Computed values

Task: estimate the DFT (PBE) result for a (100)-oriented surface of monoclinic GaAl2 [C2/m, No. 12] (7.0-Å-thick slab) (remark: doubtful).
Answer: average DOS within approximately ±0.2 eV of the Fermi level 0.359 states/eV per atom

Q: What does r2SCAN meta-GGA give for MoSSe [Cm]?
A: The theoretical maximum gap around the Fermi energy is 0.823 eV and the theoretical energy separation between the highest filled and lowest empty states is 0.823 eV.
Measurements on MoSSe (P3m1) find a band gap of 1.96 eV (film, 1 layer, 13 K, scanning tunnelling spectroscopy).

Task: estimate the DFT (PBEsol) result for a (100)-oriented surface of orthorhombic Si3C [Pmn21, No. 31] (5.0-Å-thick slab).
Answer: average DOS within approximately ±0.2 eV of the Fermi level 0.183 states/eV per atom

Q: What does DFT (PBE) give for monoclinic GaAlO3 [Cm, No. 8]?
A: The mean separation ⟨d⟩ between gallium and its 4 closest neighbors is 1.919 angstrom.

Q: What does DFT (PBEsol) give for the (001) surface of Hf2NbN3 [Immm] (9.5 Å film)?
A: The electron work function is 3.60 eV.

Task: estimate the r2SCAN meta-GGA result for trigonal ordered Si0.5Ge0.375Sn0.125 [P3m1, No. 156].
Answer: average DOS within approximately ±0.4 eV of the Fermi level 0.074 states/eV per atom

Task: estimate the DFT (PBE) result for a neutral W-on-Mo antisite (next to 1 S and 5 Se) in WMoS2Se2 [Pm] (24-atom cell, from the pure elements) (remark: doubtful: it includes the strain energy of another functional's geometry).
Answer: formation energy 0.34 eV

Q: What does DFT (PBE) give for a neutral native Si interstitial in α-zirconium monosilicide [Pnma, No. 62] (32-atom supercell)?
A: The average DOS within approximately ±0.4 eV of the Fermi level is 0.364 states/eV per atom.

Task: estimate the PET-OMat-S+D3(BJ) (machine-learned potential) result for I incorporated on the Br sublattice in orthorhombic SbSeBr (antimony selenide bromide) [Pnma, No. 62] (1/8 substitution).
Answer: energy of substitution 0.33 eV

Q: What does DFT (PBEsol) give for a (100)-oriented surface of monoclinic Pb6S3Se2Te [C2/m, No. 12] (12.8-Å-thick slab)?
A: The surface energy γ is 0.37 J/m2.

Q: What does DFT (PBEsol) give for rutile chromium(IV) oxide?
A: The average DOS within approximately ±0.4 eV of the Fermi level is 0.329 states/eV per atom and the highest spin moment of any atom is 1.716 μ_B.

Q: What does PET-OMat-S (machine-learned potential) give for a neutral Lu vacancy in LuCu5 [F-43m] (24-atom cell, Lu-rich)?
A: The formation energy is 3.23 eV.

Task: estimate the DFT (PBE) result for a (001)-oriented surface of monoclinic FeNiSi2 [P21, No. 4] (8.9-Å-thick slab) (remark: doubtful).
Answer: electron work function 4.59 eV

Q: What does DFT (PBEsol) give for cubic ordered BaTi0.5Zr0.5O3 [Fm-3m, No. 225]?
A: The cell parameter a is 8.166 angstrom.

Task: estimate the AM05 result for Pt substituting for Au in Nb3Au [Pm-3n] (1 in 8) (remark: doubtful: it includes the strain energy of another functional's geometry).
Answer: energy of substitution -1.18 eV

Task: estimate the DFT-LDA result for B incorporated on the Al sublattice (next to 1 Ag and 11 Al) in monoclinic AgAl5 [P2/m, No. 10] (1/30 substitution).
Answer: average DOS within approximately ±0.4 eV of the Fermi level 0.348 states/eV per atom

Q: What does PBE+D3(BJ) give for monoclinic ordered Ta0.5Nb0.5PtS0.5Se3.5 [Pm, No. 6]?
A: The volume per atom is 20.4 A^3/atom.

Q: What does PET-OMat-S (machine-learned potential) give for a neutral H interstitial in Pt2SSe2Te [Pm] (24-atom cell, from the pure elements) (remark: doubtful: it includes the strain energy of another functional's geometry)?
A: The formation energy is 0.77 eV.

Q: What does r2SCAN meta-GGA give for cubic Pt3In7 [Im-3m, No. 229] (remark: doubtful)?
A: The average DOS within approximately ±0.4 eV of the Fermi level is 0.233 states/eV per atom.

Q: What does r2SCAN meta-GGA give for MnP-type PdGe [Pnma]?
A: The cell parameter a is 5.797 angstrom, the lattice parameter b is 3.546 angstrom, the cell length c is 6.284 angstrom, the crystal density is 9.207 g/cm3, the mean NN distance is 2.496 angstrom and the minimum nearest-neighbour distance is 2.496 angstrom.
Experimentally, it has a = 5.782, b = 3.481, c = 6.259 Å (diffraction, on the paper's own axes).

Q: What does PET-OMat-S (machine-learned potential) give for HfGeSi4N8 [I-4]?
A: The Hill shear modulus is 88.48 GPa, the Young's modulus (Voigt–Reuss–Hill average) is 232.8 GPa, the largest normal-mode wavenumber at the simulation cell's Brillouin-zone center is 907.3 1/cm, the Poisson's ratio (Voigt–Reuss–Hill average) is 0.316, the polycrystalline longitudinal elastic wave velocity vl is 7.992 km s⁻¹ and the isotropic aggregate VS is 4.147 km s⁻¹.

Task: estimate the vdW-DF-cx result for a (110)-oriented surface of L21 NbRu2Al (6.4-Å-thick slab).
Answer: average DOS within approximately ±0.2 eV of the Fermi level 0.756 states/eV per atom

Task: estimate the DFT (PBEsol) result for O substituting for N in willemite-II Si3N4 [I-43d] (1 in 16).
Answer: cell parameter a 6.474 angstrom, average distance from the dopant site to its 3 nearest neighbors 1.820 angstrom and volume change per atom 0.764 %

Task: estimate the vdW-DF result for S incorporated on the N sublattice (site 4 of 4) in monoclinic ordered MgGe0.5Si0.5N2 [P21, No. 4] (1/16 substitution).
Answer: net spin magnetisation per cell 1 μ_B and highest spin moment of any atom 0.315 μ_B